Calculated properties

Calculations on Sr4SiIBr3 in C2/m with DFT (r2SCAN) yield a calculated band gap of 0.59 eV.

With DFT (r2SCAN), we obtain for ordered LiInSn0.5Si0.5 in I-42d, tetragonal a calculated band gap of 0.31 eV.

With DFT (PBE), we obtain for CsCl-type indium monoarsenide a calculated band gap of 0.00 eV. Experimentally, InAs (F-43m) has a band gap of 0.35 eV (298 K).

With hybrid DFT (HSE06), we obtain for Ta3Te2Cl5 in P-1, triclinic a calculated band gap of 0.38 eV.

Calculations on caesium nickel chloride in P6_3/mmc, hexagonal with DFT (r2SCAN) yield a calculated band gap of 2.59 eV. Experiment gives it an optical gap of 3.51 eV (powder, diffuse reflectance).

With DFT (r2SCAN), we obtain for BaCu6O8 in Fm-3m, cubic a calculated band gap of 0.00 eV.

Calculations on Tl2TiGe3O9 in P6_3/m, hexagonal with r2SCANh yield a calculated band gap of 3.92 eV.

Calculations on NaCuS in P6_3/mmc, hexagonal with DD-r2SCANH with spin-orbit coupling yield a calculated band gap of 1.89 eV.

With r2SCANh, we obtain for mercuric tungstate in Pnc2, orthorhombic a calculated band gap of 3.60 eV.

Calculations on trilithium borate in R3c, rhombohedral with hybrid DFT (HSE06) yield a calculated band gap of 6.57 eV.

With r2SCAN+U, we obtain for tripotassium hexafluoronickelate in P2_1/c, monoclinic a calculated band gap of 1.22 eV.

Calculations on Na2LiSb in Cmcm with DFT (PBE) yield a calculated band gap of 0.62 eV.